crystal	space group	functional	V/N [A^3/atom]	measured
CrMo2S4	C2/m, monoclinic	r²SCAN+rVV10	16.1	CrMo2S4 (Cc): volume 16.10 Å³/atom (diffraction)